Simulation summary

BaSrPt [P3m1], neutral Sr vacancy, 27-atom cell, from the pure elements
functional: r²SCAN+SOC
remark: doubtful: it includes the strain energy of another functional's geometry
formation energy: 2.5 eV

cubic MnZrSr2O6 [Fm-3m]
functional: PBEsol+DMFT
remark: not the ground state
largest lasting moment of a d shell in the paramagnet: 2.946 μB
largest instantaneous moment of a d shell: 3.148 μB

La2Pd3ZnSn4 [C222], Pt substituting for Pd (5-fold site), 1 in 9
functional: BEEF-vdW
density of states within about 0.4 eV of the Fermi level: 0.479 states/eV per atom

Sn2Se3 [Pnma], (001) surface, 21.4 Å film
functional: HSE06
ionization energy: 5.5 eV

tetragonal NbTaAg6S8 [P-4m2], neutral Nb on the Ag site (Nb_Ag) (site 2 of 3), 32-atom supercell
functional: PBEsol
calculated widest gap near the Fermi level: 0.615 eV
calculated gap between filled and empty levels: 0.260 eV

Pt4S5Te3 [Pm], sheet, 1 layer
functional: TASK
remark: doubtful
electron affinity: 4.0 eV

Ca2Pd2Bi [P4/mbm]
functional: r2SCAN
calculated band gap: 0.0 eV

triclinic SnLa6P2Se3 [P-1], neutral interstitial Se (Se_i), 36-atom supercell
functional: r²SCAN+SOC
density of states within about 0.4 eV of the Fermi level: 0.356 states/eV per atom

(100) orthorhombic Au2RbAsS4 surface [I222], film thickness 9.3 Å
functional: PBEsol+D3
electron affinity: 4.2 eV

InGa5P3Sb3 [P1], neutral Sb-on-Ga antisite (site 5 of 5), 24-atom cell, from the pure elements
functional: TM
remark: doubtful: it includes the strain energy of another functional's geometry
formation energy: 1.8 eV

CaV2O5 [Pmmn]
functional: r2SCAN
remark: not the ground state
lattice constant a: 3.568 Å
lattice constant b: 11.31 Å
lattice constant c: 4.957 Å
experiment: a = 3.6 Å (X-ray diffraction, on the paper's own axes)

tetragonal Ba2LiNaH6 [P4/mmm], neutral Na on the Li site (Na_Li), 40-site supercell, all Δμ = 0 relative to the elemental phases
functional: r2SCAN
formation energy: 0.8 eV

La4Bi3Te [I4/mmm], Fe substituting for Bi (site 1 of 2), 1 in 12
functional: r2SCAN
lattice constant a: 6.591 Å
lattice constant c: 13.20 Å
mean distance from the doped site to its 6 nearest neighbours: 2.965 Å
change in volume per atom: -1.150 %

Ta2Mo3 [R-3m]
functional: PBEsol
calculated band gap: 0.0 eV

rhombohedral AlZn8Mg3 [R3m], Al-site Ge (Ge_Al), 1 out of 4
functional: r2SCAN
lattice constant a: 5.129 Å
lattice constant c: 25.16 Å
mean distance from the doped site to its 16 nearest neighbours: 3.054 Å
change in volume per atom: 0.535 %

LaNi2BiAs [P4/nmm], (100) surface, 6.6 Å film
functional: r2SCAN
remark: doubtful: the cells may differ in a second way, such as a distortion that only some of them made, so their differences needn't come from the stated change
surface energy: 0.9 J/m²